Q: What does PET-OMat-S (machine-learned potential) give for orthorhombic GdCoGe3 (gadolinium cobalt germanide) in Cmmm (remark: without LO-TO splitting)?
A: The highest-frequency Γ mode without LO–TO splitting is 294 cm-1.

Task: estimate the PET-OMat-S (machine-learned potential) result for monoclinic Co3Ni5B8 (cobalt nickel boride) in Cm (remark: without LO-TO splitting).
Answer: highest-frequency Γ mode without LO–TO splitting 756 cm-1

Q: What does EAM (force field) give for monoclinic CoAgNi6 intermetallic in P2/m (remark: without LO-TO splitting)?
A: The highest-frequency Γ mode without LO–TO splitting is 308 cm-1.

Q: What does HISS give for cubic SnCd6SiNF in F-43m (remark: without LO-TO splitting)?
A: The highest-frequency Γ mode without LO–TO splitting is 373 cm-1.

Task: estimate the HSE06 hybrid DFT result for WRu5Si4 in P4/mmm (remark: without LO-TO splitting).
Answer: highest-frequency Γ mode without LO–TO splitting 480 cm-1

Task: estimate the DFT (PBEsol) result for orthorhombic Sr4AuCd3 intermetallic in Pmm2 (remark: doubtful: it relaxed to a cell whose proportions differ from the given one's by over 8%; without LO-TO splitting).
Answer: highest-frequency Γ mode without LO–TO splitting 127 cm-1

Q: What does PET-OMAD-S (machine-learned potential) give for tetragonal K2Mg2SbBi in P4mm (remark: without LO-TO splitting)?
A: The highest-frequency Γ mode without LO–TO splitting is 249 cm-1.

Task: estimate the DFT (PBEsol) result for tetragonal Cu5PO4Te in P4/nmm (remark: without LO-TO splitting).
Answer: highest-frequency Γ mode without LO–TO splitting 984 cm-1

Task: estimate the SevenNet-0 (machine-learned potential) result for trigonal AlSrGeH in P3m1 (-1% biaxial strain in the (10-10) plane) (remark: without LO-TO splitting).
Answer: highest-frequency Γ mode without LO–TO splitting 1004 cm-1
As measured, unstrained AlSrGeH (P3m1) has a highest zone-centre phonon of 1250 cm⁻¹ (powder, infrared and inelastic neutron scattering).

Task: estimate the GFN1-xTB (tight binding) result for orthorhombic Ga3BP4 in Amm2 (remark: without LO-TO splitting).
Answer: highest-frequency Γ mode without LO–TO splitting 493 cm-1

Q: What does PET-OMat-S (machine-learned potential) give for triclinic ZnMg4S4Se in P1 (remark: without LO-TO splitting)?
A: The highest-frequency Γ mode without LO–TO splitting is 331 cm-1.

Task: estimate the DFT (PBEsol) result for monoclinic In4YLaCa2Si4 in C2/m (remark: without LO-TO splitting).
Answer: highest-frequency Γ mode without LO–TO splitting 316 cm-1